HfSSe, 2D form by rSCAN → direction-averaged hole mass mh (harmonic mean) 0.226 m₀
Hf3ZrO8 (No. 38), -1.6% axial strain in the [100] direction by optB88-vdW → direction-averaged hole mass mh (harmonic mean) 1.234 m₀, strain energy per atom 2.046 meV/atom, uniaxial stress (+ tensile, − compressive) -3.760 GPa
M'-YTaO4 (No. 13), -2% axial strain in the [010] direction by DFT (PBE) → direction-averaged hole mass mh (harmonic mean) 1.918 m₀, strain energy per atom 2.042 meV/atom, uniaxial stress (+ tensile, − compressive) -2.522 GPa
CsInP2S6 (No. 44) by DFT (PBE) (remark: doubtful) → direction-averaged hole mass mh (harmonic mean) 0.951 m₀
Ge2COS (No. 9), biaxially strained by -1.5% in the (001) plane by DFT (PBEsol) (remark: doubtful) → direction-averaged hole mass mh (harmonic mean) 1.601 m₀
TiS3 (No. 11) by GFN1-xTB (tight binding) (remark: doubtful) → direction-averaged hole mass mh (harmonic mean) 1.369 m₀ [experimental value: hole mass = 0.95 m_e (along b, nano-ARPES)]
Cs2TaNbO6 (Fm-3m) by WC (remark: doubtful) → direction-averaged hole mass mh (harmonic mean) 0.577 m₀
SnWO5 (No. 26) by revTPSS (remark: doubtful) → direction-averaged hole mass mh (harmonic mean) 5.108 m₀